First-principles data

The point defect Ni_Co in CoRhV6 in No. 200 (1 in every 4 substituted) was studied in PBEsol, where its substitutional energy equals 0.14 eV.
Within r2SCAN, the (100) facet of NbTiHf2N4 in No. 119 (6.6 Å thick) is found to have a surface energy per unit area of 1.55 J m⁻².
Within HSE06, a neutral Cu interstitial in B6P5Sb in Cm (48-atom cell) is found to have a calculated widest DOS gap near the Fermi level E_F of 1.170 eV and a calculated highest occupied to lowest unoccupied eigenvalue gap of 0.000 eV.
Within PBEsol, NaAl11N12 in P1 (middle pair) (remark: doubtful: the cell, or its vacuum, may be too small for this result) is found to have a defect pairing energy (negative when pairing is favourable) of -0.229 eV.
Ge substituting for Co in MnCo2Sn in Fm-3m (12.5% Ge) was studied in MN15-L, where its N(E) within ~0.4 eV of E_F equals 0.430 states/eV per atom, its spin polarization around the Fermi energy equals -26.46 %, its net spin magnetization integrated over the cell equals 22.82 μ_B and its maximum site-projected spin moment equals 3.841 μ_B.
Within HSE12s, the (010) facet of Pd5PtGeSi2 in No. 38 (22.3 Å thick) is found to have a workfunction of 4.64 eV.
The neutral point defect V_S (5-fold site) in Ge6S3SeTe2 in No. 1 (vs. pure elements, 24 atoms/cell) was studied in PBEsol, where its defect formation energy equals 2.09 eV.
Within PET-MAD-S 1.6 (machine-learned potential), chalcopyrite ZnGeAs2 in I-42d is found to have a V/N of 22.6 A^3/atom. When it is measured, the volume is 22.40 Å³/atom (diffraction).
Pd12CuSn3 in P4/mmm was studied in r2SCAN, where its lattice parameter a equals 3.992 Å and its cell parameter along the c axis equals 15.63 Å.
The neutral point defect V_B in CsB3H3 in No. 225 (28-atom host supercell) was studied in HSE06, where its calculated highest occupied to lowest unoccupied eigenvalue gap equals 1.490 eV, its net spin magnetization integrated over the cell equals 1 μ_B and its maximum site-projected spin moment equals 0.129 μ_B.
TaGdO4 in No. 13 was studied in r2SCAN, where its maximum site-projected spin moment equals 6.752 μ_B.
Within r2SCAN+D3(BJ), the neutral point defect V_S in BSF in No. 38 (vs. pure elements, 24 atoms/cell) (remark: doubtful: the cell, or its vacuum, may be too small for this result) is found to have a defect formation energy of 4.07 eV.
Lu2AgLiTe4 in No. 10 was studied in r2SCAN, where its V/N equals 27.9 A^3/atom.
The (10-11) surface of Y2Pd6B in R-3m (9.7 Å film) was studied in HSE06, where its calculated band-gap energy equals 0.00 eV.
Within PBEsol, a (110)-oriented film of CuRuYLa (thickness ≈ 7 Å) is found to have a workfunction of 3.25 eV.
Within PBEsol, Ti2CAs in R-3m is found to have an incompressibility of 172 GPa.
Within LDA, the (100) facet of Ga2Y2Mg in No. 127 (3.7 Å thick) is found to have a N(E) within ~0.2 eV of E_F of 1.228 states/eV per atom.
Within r2SCAN, NiAs-type PtSn in P63/mmc is found to have a N(E) within ~0.4 eV of E_F of 0.351 states/eV per atom.
The (11-20) surface of LiSn3BiTe5 in R3m (8.8 Å film) was studied in HSEsol, where its electron affinity χ equals 3.82 eV.
Within r2SCAN+D3(BJ), a 2D slab of InBi3Sb2Te9 in No. 8 (1-layer) is found to have a directionally averaged hole effective mass (harmonic mean) of 0.491 m0.
Within BLYP, Zn substituting for Nb in NbIr3 in Pm-3m (1 in 8) is found to have a N(E) within ~0.4 eV of E_F of 0.561 states/eV per atom.
Within r2SCAN+rVV10, YPd9In2 in P4/mmm is found to have a N(E) within ~0.4 eV of E_F of 0.657 states/eV per atom.
Within PBEsol, Nb substituting for Ni in 2H-BaNiO3 in P63/mmc (1 in 6) is found to have a calculated widest DOS gap near the Fermi level E_F of 0.929 eV and a calculated highest occupied to lowest unoccupied eigenvalue gap of 0.000 eV.
Within LDA, the point defect Bi_Se in Zn5MgS5Se in No. 156 (1 in every 4 substituted) (remark: doubtful: the moment doesn't fit the electron count, so bands are partly filled on this k-mesh) is found to have a calculated highest occupied to lowest unoccupied eigenvalue gap of 0.000 eV.
Within LAK, antiperovskite SnYb3O in No. 221 is found to have a N(E) within ~0.4 eV of E_F of 0.053 states/eV per atom.
TiSi2 in No. 153 was studied in LDA, where its N(E) within ~0.4 eV of E_F equals 0.427 states/eV per atom.
The (11-20) facet of Al2IrLa in No. 160 (4.4 Å thick) was studied in r2SCAN, where its N(E) within ~0.2 eV of E_F equals 0.735 states/eV per atom.
The (110) surface of NH4At in P-43m (9.2 Å film) was studied in SG4, where its ionization potential (IP) equals 4.72 eV.
Within BLYP, the point defect W_Cd in CdAs2 in No. 98 (1 in every 8 substituted) (remark: doubtful: it includes the strain energy of another functional's geometry) is found to have a substitutional energy of 3.43 eV.
CoTiGe2 in No. 129 was studied in optPBE-vdW, where its N(E) within ~0.2 eV of E_F equals 0.621 states/eV per atom.
Within r2SCAN, the neutral point defect Al_i in Al3Ga2PtSc3 in No. 189 (vs. pure elements, 27 atoms/cell) is found to have a defect formation energy of 4.00 eV.
The (001) facet of W5V2 in No. 12 (13.7 Å thick) was studied in r2SCAN, where its N(E) within ~0.2 eV of E_F equals 0.629 states/eV per atom.